{"formula": "Li3TaO4", "sg": "C2/m, no. 12", "case": "+2% equibiaxial strain in (001), other strain components zero", "xc": "DFT-PBEsol", "min. optical phonon freq. at Γ (imag. as negative) [cm-1]": 70.20, "orientationally averaged electronic relative permittivity ε_r,∞": 3.975, "directionally averaged long-wavelength refractive index": 1.994}
{"formula": "AgSn2", "sg": "Fm-3m, no. 225", "case": "+1.6% equibiaxial strain in (111), other strain components zero", "xc": "DFT-HSE06", "calculated energy gap [eV]": 0.00}
{"formula": "Mg3Hg2ZnTe6", "sg": "P3m1, no. 156", "xc": "DFT-r2SCAN", "min. optical phonon freq. at Γ (imag. as negative) [cm-1]": 17.16, "average κ_L at 300 K [W/(m K)]": 1.622, "κ_lat ⊥ c at 300 K [W/(m K)]": 2.048, "orientation-averaged phonon thermal conductivity at 300 K for isotopically pure material [W/(m K)]": 1.653}
{"formula": "BaSr3Cu4Sb4", "sg": "C2/m", "xc": "SevenNet-l3i5 (machine-learned potential)", "volume per atom [A^3/atom]": 27.3}
{"formula": "IrSnTe", "sg": "P21/c, no. 14", "case": "under biaxial strain of -4.5% in the (001) plane", "xc": "DFT-PBEsol", "remark": "without LO-TO splitting", "highest-frequency Γ mode without LO–TO splitting [cm-1]": 249}
{"formula": "Pd5GaSe", "sg": "P4/mmm, no. 123", "xc": "rSCAN", "electronic DOS in a window of about ±0.2 eV centered on the Fermi energy [states/eV per atom]": 0.496}
{"formula": "LaVO4", "sg": "I41/a, no. 88", "case": "at a pressure of 1.5 GPa", "xc": "r2SCANh+SOC", "calculated energy gap [eV]": 4.39, "expt.": "LaVO4 (P21/c): optical gap = 3.4 eV (roughly, from a Tauc plot that assumes an indirect gap, at room temperature, by diffuse reflectance, on a polycrystal)"}
{"formula": "Zr2CN", "sg": "Pmmn", "case": "on the lattice of Nb2CN", "xc": "DFT-r2SCAN", "λ_ep": 0.334, "electronic mean free path ℓ at 300 K [nm]": 15.61}
{"formula": "NbSiC", "sg": "P4/nmm, no. 129", "xc": "mBEEF", "calculated energy gap [eV]": 0.00}
{"formula": "Al3N2P", "sg": "Imm2, no. 44", "xc": "DFT-HSE06", "calculated minimum direct band gap [eV]": 0.469}
{"formula": "Ti2Pb", "sg": "Cmcm, no. 63", "xc": "DFT-HSE06", "remark": "doubtful: it relaxed to a cell whose proportions differ from the given one's by over 8%", "electronic DOS in a window of about ±0.2 eV centered on the Fermi energy [states/eV per atom]": 0.721, "shear modulus (VRH average) [GPa]": 34.99, "aggregate Young's modulus Y (VRH) [GPa]": 95.08, "polycrystalline Poisson's ratio ν (Hill average)": 0.359, "v_L (polycrystal) [km/s]": 4.229, "isotropic aggregate V_S [km/s]": 1.985}
{"formula": "NiAu2CuSn2", "sg": "Immm, no. 71", "case": "+1.5% [001] uniaxial strain", "xc": "DFT-PBEsol", "remark": "without LO-TO splitting", "highest-frequency Γ mode without LO–TO splitting [cm-1]": 190}
{"formula": "MnAl2S2Se2", "sg": "P1, no. 1", "xc": "SevenNet-l3i5 (machine-learned potential)", "volume per atom [A^3/atom]": 23.8}
{"formula": "Cs2Te5", "sg": "C2/m, no. 12", "xc": "mTASK", "m_e* [m_0]": 0.38}
{"formula": "YSc2InN4", "sg": "Cmmm", "xc": "DFT-PBEsol", "θ_D from the mean sound velocity [K]": 642.7}
{"formula": "Y3CuZn2", "sg": "P4/mmm, no. 123", "xc": "MACE-MPA-0 (machine-learned potential)", "formation energy per atom [eV per atom]": -0.32}